- Ni5Rh4Co2 (P-1): PBEsol average distance d_avg from Co to the 12 nearest atoms 2.533 Å
- 2H-niobium diselenide, I(Se) center, 1 of 16 replaced: LDA (remark: doubtful: it includes the strain energy of another functional's geometry) energy of substitution -0.29 eV
- V4C3 (Cmmm), Va(V)^0 center (4-fold site), simulation box of 28 atoms: HSE06 near-Fermi-level density of states (DOS, window half-width ≈ 0.4 eV) 0.420 states/eV per atom
- AgYSe2(100) surface (P-421m), film 6.6 angstroms in thickness: HSE06 CBM depth below vacuum 3.72 eV
- PdRh2La2(100) surface (P4/mbm), film 11.0 angstroms in thickness: HSE06 (remark: doubtful: it includes the strain energy of another functional's geometry) surface energy σ 1.01 J m⁻²
- MgZn3O4 (Cc), neutral Zn interstitial, 32-atom cell: DSH calculated largest energy gap near the Fermi level 2.588 eV, calculated energy separation between the highest filled and lowest empty states 2.588 eV [expt.: Mg0.25Zn0.75O (alloy, wurtzite, P63mc): band gap 3.8 eV (film, 300 K, optical absorption)]
- Mg4Sb2N (I4/mmm): r2SCAN mean atomic volume 19.3 A^3/atom
- Cu2V (Immm): PBEsol (remark: doubtful: it relaxed to a cell whose proportions differ from the given one's by over 8%) near-Fermi-level density of states (DOS, window half-width ≈ 0.4 eV) 0.880 states/eV per atom
- Ni3PtSc4(11-20) surface (R-3m), film 6.7 angstroms in thickness: HSE12s (remark: doubtful) near-Fermi-level density of states (DOS, window half-width ≈ 0.2 eV) 0.609 states/eV per atom
- V2Nb2C3(110) surface (C2/m), film 8.7 angstroms in thickness: HSE06 calculated bandgap energy 0.00 eV
- GaAl2Mn6B6 (C2/m): optPBE-vdW (remark: doubtful: it includes the strain energy of another functional's geometry) ΔHf -0.38 eV per atom
- InCuY(10-10) surface (P-62m), film 6.4 angstroms in thickness: HSE06 near-Fermi-level density of states (DOS, window half-width ≈ 0.2 eV) 0.868 states/eV per atom
- In2Ga2S3Se3 (Cm), neutral S interstitial, 30-atom cell: LDA calculated energy separation between the highest filled and lowest empty states 0.000 eV
- AgNCO (P21/m): rev-vdW-DF2 ΔHf -0.29 eV per atom [expt.: formation enthalpy -88.3 kJ/mol (298.15 K)]
- InCaClBr2 (Cmcm): PET-OMAD-S (machine-learned potential) isotropic shear modulus μ (Hill approximation) 9.76 GPa, VRH-averaged elastic modulus E 25.61 GPa, Poisson's ratio (Hill) 0.311, longitudinal sound speed in the polycrystalline material 3.023 km/s, transverse wave speed cT in a polycrystalline solid 1.582 km/s, Debye temperature (elastic) 169.9 K
- Sn6Ru4Ce (I-42m): r2SCAN (remark: doubtful: the gap is so narrow that the bands may be crossed or inverted) calculated bandgap energy 0.05 eV
- NbHf4S10 (C2/m): r2SCAN+D3(BJ) calculated bandgap energy 0.00 eV
- NiRh2Mg(100) surface (I-4m2), film 7.5 angstroms in thickness: r2SCAN+rVV10 surface energy σ 2.16 J m⁻²
- PtFeTa4 (P4/mcc): EAM (force field) isotropic shear modulus μ (Hill approximation) 49.90 GPa, VRH-averaged elastic modulus E 135.7 GPa, second-order elastic constant C11 221.4 GPa, second-order elastic constant C12 167.1 GPa, second-order elastic constant C13 120.8 GPa, second-order elastic constant C33 201.6 GPa
- CuMnVO4 (Cmcm), Ti substituting for V, 1 in 4: PBEsol (remark: not the ground state) total magnetization of the cell 19 μB, largest atomic spin magnetic moment 3.608 μB
- Mn2TiS6 (C2/m), atomically thin sheet, 2-layer slab: HSE06 (remark: doubtful: this k-mesh is coarse for a metal) CBM depth below vacuum 5.35 eV
- ZnTi3N (Cmcm), P(N) center, 1 of 6 replaced: LDA (remark: doubtful: it includes the strain energy of another functional's geometry) energy of substitution 3.75 eV
- Al4Y5La(110) surface (P4/mmm), film 10.0 angstroms in thickness: r2SCAN+SOC (remark: doubtful: it includes the strain energy of another functional's geometry) surface energy σ 1.06 J m⁻²
- Pd3La3Ge, (010)-oriented slab, ~9 Å thick, indexed on the ordered crystal's axes: HSE06 calculated bandgap energy 0.00 eV